Mg7CaTe16O40 in No. 16 was studied in HSEsol, where its calculated E_gap equals 4.6 eV.

Within PBE, HfTa2O7 in Aem2 is found to have a calculated E_gap of 2.5 eV.

KHSO4 in Pna21 was studied in DD-r2SCANH, where its calculated E_gap equals 10.8 eV.

Within HSE06, zirconium diiodide in No. 148 is found to have a calculated E_gap of 0.8 eV. When ZrI2 (α (β-MoTe2 type), P21/m) is measured, the band gap is 0.1 eV (approximate, electrical).

cubic perovskite thallium manganese fluoride was studied in HSE06, where its calculated E_gap equals 4.4 eV.

Within HSE06, K2AgSbI6 in P-3 is found to have a calculated E_gap of 3.0 eV.

MgBa2H6 in No. 164 was studied in HSE06, where its calculated E_gap equals 3.9 eV.

Within r2SCAN, Y3Ge3Si2 in P-62m is found to have a calculated E_gap of 0.0 eV.

Within r2SCAN, Al4ScY in No. 216 is found to have a calculated E_gap of 0.0 eV.

Within HSE06, Cs2Sm4O7 in R32 (remark: 4f levels left out) is found to have a calculated E_gap of 3.4 eV.

CrAl2Te4 in No. 87 was studied in HSE06, where its calculated E_gap equals 2.2 eV.

Within HSE06, MoAlO4 in No. 12 is found to have a calculated E_gap of 2.2 eV.

Within r2SCAN+rVV10, VS4 in P-1 (no spin) is found to have a calculated E_gap of 1.0 eV. In experiments on VS4 (C2/c), the band gap is 1.0 eV (approximate).

Within HSE06, lithium peroxide in No. 58 is found to have a calculated E_gap of 5.3 eV. In the lab, Li2O2 (P63/mmc) shows an optical gap of 3.0 eV (powder, 295 K, UV/Vis diffuse reflectance).

Within r2SCAN+rVV10, ReNbLa2N6 in No. 7 is found to have a calculated E_gap of 0.8 eV.

Within HSE06, IrTeBr in No. 164 is found to have a calculated E_gap of 1.6 eV.